Simulation summary

PET-OMAD-S (machine-learned potential) run on Sc2AlN3 in I4/mmm, under uniaxial strain of +1.5% in the [001] direction finished: strain-induced change in total energy = 2.242 meV per atom, uniaxial stress (tension positive) = 4.577 GPa
r2SCAN run on PtPb in P63/mmc finished: calculated E_g = 0.00 eV
PBE0 run on AlBP2 in P-4m2, under uniaxial strain of +2% in the [100] direction finished: calculated E_g = 2.07 eV
optB86b-vdW run on α-Zr in P63/mmc, at 6 GPa (remark: without LO-TO splitting) finished: highest Γ-point phonon frequency = 187 cm^-1
r2SCAN run on hexagonal Na3P in P63/mmc, (0001) biaxial strain, ε = -2% finished: lowest zone-centre optic mode frequency (negative when imaginary) = 80.60 cm^-1
PBEsol run on AgNO3 in R-3c finished: V/N = 12.7 Å^3/atom [measured: AgNO3 (Pbca): volume = 12.97 Å³/atom (diffraction)]
LDA run on BaSr2Al3Si3H3 in R3 (remark: doubtful) finished: mean electronic dielectric constant ε_∞ = 14.88, orientationally averaged refractive index in the long-wavelength limit = 3.858
PET-OMAD-S (machine-learned potential) run on alpha-Ta finished: G_H = 25.75 GPa, Hill-averaged Young's modulus = 73.69 GPa, second-order elastic constant C11 = 205.3 GPa, second-order elastic constant C12 = 163.4 GPa, second-order elastic constant C44 = 29.54 GPa, Poisson's ratio (Voigt–Reuss–Hill average) = 0.431 [measured: shear modulus = 69 GPa (annealed), Young's modulus = 190 GPa, C11 = 260.23 GPa (cubic, single crystal, 298 K), C12 = 157 GPa (bcc), C44 = 82.5 GPa (single crystal), Poisson's ratio = 0.35 (bcc, soft annealed)]
PBE run on MgCdBeS3 in P3m1 finished: hole effective mass m_h* harmonically averaged over directions = 0.535 m0
PET-OMat-S (machine-learned potential) run on HfVN2 in R3m finished: G_H = 74.07 GPa, Hill-averaged Young's modulus = 194.8 GPa, second-order elastic constant C11 = 297.6 GPa, second-order elastic constant C12 = 130.9 GPa, second-order elastic constant C13 = 100.1 GPa, second-order elastic constant C33 = 325.4 GPa
PBE run on rutile-type IrO2 finished: V/N = 10.8 Å^3/atom [measured: volume = 10.68 Å³/atom (diffraction)]
PET-OMAD-S (machine-learned potential) run on tetragonal ZrH2, pressure: 5 GPa finished: V/N = 8.6 Å^3/atom [measured: ZrH2 (I4/mmm) at ambient pressure: volume = 9.13 Å³/atom (diffraction)]
MACE-MPA-0 (machine-learned potential) run on D022 NbAl3 finished: V/N = 15.5 Å^3/atom
PET-OMAD-S (machine-learned potential) run on NaGe2 in P-3m1 (remark: without LO-TO splitting) finished: highest Γ-point phonon frequency = 245 cm^-1
PBEsol run on AgCuAl2 in P3m1 (remark: doubtful) finished: average DOS within approximately ±0.2 eV of the Fermi level = 0.271 states/eV per atom
PBEsol run on kotulskite (PdTe) in P63/mmc, at 1 GPa (remark: without LO-TO splitting) finished: highest Γ-point phonon frequency = 189 cm^-1
PET-OMAD-S (machine-learned potential) run on LuIn3 in Pm-3m finished: polycrystalline longitudinal elastic wave velocity v_l = 3.095 km s⁻¹, shear sound speed (polycrystalline) = 1.453 km s⁻¹, Debye temperature Θ_D from the average sound velocity = 170.7 K [measured: Debye temperature = 151 K (single crystal, Grüneisen-Bloch fit to resistivity)]
GFN1-xTB (tight binding) run on Si finished: V/N = 22.0 Å^3/atom [measured: volume = 20.02 Å³/atom (300 K, diffraction)]
PW91 run on AuCd-type MoPt finished: V/N = 15.4 Å^3/atom
mBJ run on In3P2Sb in I-4m2 finished: conduction-band effective mass = 0.08 m0
rSCAN run on HfPtSi in F-43m, +1.5% biaxial strain in the (111) plane finished: strain-induced change in total energy = 8.130 meV per atom, half-trace of the in-plane stress tensor (compression negative) = 4.631 GPa
PBE run on LiNiH2 in P4/mmm finished: V/N = 6.4 Å^3/atom
r2SCAN run on BN in Fmm2, at 2 GPa finished: hole effective mass m_h* harmonically averaged over directions = 0.926 m0
PBEsol run on AlB2N2P in P3m1, (0001) biaxial strain, ε = -2% finished: V/N = 9.2 Å^3/atom
LDA run on zinc-blende InP in F-43m finished: hole effective mass m_h* harmonically averaged over directions = 0.084 m0 [measured: hole mass = 0.4 m_e (averaged)]
PBEsol run on Mg3HgSe4 in P-43m finished: bulk modulus K = 48 GPa
PBEsol run on Pd2AuInSn in P3m1 finished: electrical resistivity at 300 K = 17.0 μΩ-cm
PBEsol run on SrZn5 in P6/mmm finished: E_form = -0.21 eV/atom
PBE run on B1 TlCl finished: G_H = 7.07 GPa, Hill-averaged Young's modulus = 18.77 GPa, second-order elastic constant C11 = 36.47 GPa, second-order elastic constant C12 = 8.89 GPa, second-order elastic constant C44 = 4.37 GPa [measured: TlCl (Pm-3m): shear modulus = 9.2 GPa, Young's modulus = 25 GPa]
PBE run on RhS2 in P42/mnm finished: V/N = 18.2 Å^3/atom [measured: RhS2 (Pa-3): volume = 14.40 Å³/atom (diffraction)]
PET-MAD-S 1.6 (machine-learned potential) run on WPtGe2 in Fm-3m finished: bulk modulus K = 208 GPa
PBEsol run on antifluorite Na2O finished: G_H = 31.84 GPa, Hill-averaged Young's modulus = 78.43 GPa, second-order elastic constant C11 = 107.4 GPa, second-order elastic constant C12 = 19.31 GPa, second-order elastic constant C44 = 25.58 GPa, Poisson's ratio (Voigt–Reuss–Hill average) = 0.231